Simulation summary

| crystal | symmetry | system | functional | remark | calculated band gap [eV] | experiment |
|---|---|---|---|---|---|---|
| ordered SnS1.6Se0.4 | P-3m1, #164 | ordering with P-3m1 symmetry, 20% of pairs unlike | HSE06@PBE | - | 1.5 | SnS1.6Se0.4 (alloy, P-3m1): band gap = 1.9 eV (300 K, piezoreflectance) |
| ZnS | P63mc | +2.25% shear strain between [1-100] and [0001] | PBE+D3(BJ) | - | 2.2 | unstrained ZnS (phase not stated): band gap = 3.6 eV (bulk) |
| ordered Cd0.25Zn0.75O | R3m, #160 | - | GGA-PBE | doubtful: the gap is so narrow that the bands may be crossed or inverted | 0.1 | Cd0.25Zn0.75O (alloy, P63mc): band gap = 2.46 eV (film, near-band-edge luminescence) |
| ordered Ga0.4Al0.6N | R3m, #160 | strained +3% in shear between [11-20] and [1-100] | GGA-PBEsol | - | 2.7 | Ga0.4Al0.6N (alloy, P63mc): band gap = 5.0 eV (film, 10 K, band-edge photoluminescence peak) |
| TiO2 | P3_121, #152 | +1.5% [0001] uniaxial strain, lateral dimensions fixed | LDA | - | 3.1 | unstrained TiO2 (phase not stated): band gap = 3.3 eV |
| TiWO5 | Amm2 | +2.25% shear strain between [100] and [010] | GGA-PBE | - | 0.0 | - |
| SrBaZr2O6 | P4/mmm | on the lattice of SrPbZr2O6 | PW91 | - | 3.3 | - |
| MnFeAs | P-62m, #189 | biaxial ε∥ = +0.75%, (10-10) plane | GGA-PBE | - | 0.0 | - |